{"compound": "lanthanum indium germanide La3InGe2", "space_group": "Immm", "method": "DFT-r2SCAN", "magnetization [T]": 0.012, "DOS spin polarization at EF [%]": 9}
{"compound": "lead manganese chloride Pb3MnCl8", "space_group": "C222", "method": "r2SCAN+U+rVV10", "magnetization [T]": 0.15}
{"compound": "indium vanadium chloride InV2Cl6", "space_group": "P-31m", "method": "r2SCAN+U+rVV10", "magnetization [T]": 0.28, "DOS spin polarization at EF [%]": -3}
{"compound": "La8FeAg2 intermetallic", "space_group": "C2/m", "method": "DFT-r2SCAN", "magnetization [T]": 0.086, "DOS spin polarization at EF [%]": -10}
{"compound": "C14 TaCo2", "space_group": "P6_3/mmc", "method": "DFT-r2SCAN", "magnetization [T]": 0.96, "DOS spin polarization at EF [%]": 10}
{"compound": "Rb2Cu2CrS4", "space_group": "P42/mcm", "method": "DFT-r2SCAN", "magnetization [T]": 0.11}
{"compound": "gadolinium ruthenium silicide GdRu2Si2", "space_group": "I4/mmm", "method": "DFT-r2SCAN", "magnetization [T]": 1.00, "DOS spin polarization at EF [%]": -13, "expt.": "saturation moment per atom 1.4 μB (ThCr2Si2-type tetragonal, forced ferromagnetic, single crystal, 5 K, magnetization)"}
{"compound": "cesium cobalt bromide Cs3Co2Br8", "space_group": "R-3m", "method": "r2SCAN+U+rVV10", "magnetization [T]": 0.13, "DOS spin polarization at EF [%]": 86}
{"compound": "scandium copper germanide Sc2CuGe", "space_group": "P2_1/m", "method": "DFT-r2SCAN", "magnetization [T]": 0.13, "DOS spin polarization at EF [%]": 40}
{"compound": "Ce2(SeO3)3", "space_group": "Pnma", "method": "r2SCAN+U", "magnetization [T]": 0.11}
{"compound": "strontium palladium indium oxide Sr2PdInO6", "space_group": "P2_1/c", "method": "DFT-r2SCAN", "magnetization [T]": 0.089, "DOS spin polarization at EF [%]": -92}
{"compound": "C4H4Br2CuN8O6", "space_group": "P21/c", "method": "r2SCAN+rVV10", "magnetization [T]": 0.041}
{"compound": "TlCu2O2(SeO4)2", "space_group": "C2/m", "method": "DFT-r2SCAN", "magnetization [T]": 0.052, "DOS spin polarization at EF [%]": -100}
{"compound": "sodium thallium cerium selenide Na2TlCeSe4", "space_group": "P2/m", "method": "r2SCAN+rVV10", "magnetization [T]": 0.038, "DOS spin polarization at EF [%]": 83}
{"compound": "VMnNi14 intermetallic", "space_group": "P4/mmm", "method": "DFT-r2SCAN", "magnetization [T]": 0.73, "DOS spin polarization at EF [%]": -66}
{"compound": "lithium uranium oxide LiU2O6", "space_group": "Pnn2", "method": "r2SCAN+U", "magnetization [T]": 0.091}